First-principles data

| crystal | space group | system | experiment | theory | remark | result |
|---|---|---|---|---|---|---|
| PtTe | #166 | - | a = 3.958, c = 19.819 Å (295 K, powder X-ray diffraction) | r2SCAN+D3(BJ) | - | lattice parameter a 3.958 Å; lattice parameter c 20.16 Å; density 11.76 g cm⁻³; nearest-neighbor distance averaged over all atoms 2.597 Å; shortest bond length from Pt to its first coordination sphere 2.597 Å; longest Pt–X distance (X = first-shell neighbor) 2.727 Å |
| SnSi2O6 | C222 | - | - | MACE-MPA-0 (machine-learned potential) | - | atomic volume 16.5 Å³/atom |
| Zr2LaNaO6 | #123 | under 12 GPa pressure | - | r2SCAN+SOC | - | calculated E_gap 3.87 eV |
| VSSe | #164 | - | - | PBE+D3(BJ) | - | magnetic moment per atom 0.28 μB per atom |
| Eu2Ru5Ge9 | I4/mmm | - | - | PBE+U | - | calculated k-mesh bandgap (can be wider than the actual bandgap, values under 0.1 eV given as 0) 0.00 eV |
| SrSnNb2O6 | P4/mmm | - | - | MACE-MPA-0 (machine-learned potential) | - | atomic volume 13.7 Å³/atom |
| cubic CaF2 | - | uniaxial strain ε = +1% along [001] | unstrained CaF2 (Fm-3m): volume = 13.59 Å³/atom (diffraction) | MACE-MPA-0 (machine-learned potential) | - | atomic volume 14.2 Å³/atom |
| BiNaTe2 | #141 | - | - | DFT-r2SCAN | doubtful | mh* (harmonic average over directions) 0.723 m₀ |
| AlInCdO4 | #160 | uniaxial strain ε = +2% along [0001] | - | PBE+D3 | doubtful: the differences between the cells may be largely numerical noise or rounding | mh* (harmonic average over directions) 2.791 m₀ |
| ordered Hf0.5Zr0.5B | #26 | - | - | DFT-PBEsol | - | density of states within about 0.2 eV of the Fermi energy 0.554 states/eV per atom |
| GaB2As3 | #44 | - | - | PET-OMat-S (machine-learned potential) | - | atomic volume 16.8 Å³/atom |
| W2InCuO8 | #3 | - | - | DFT (LDA) | doubtful | mh* (harmonic average over directions) 2.502 m₀ |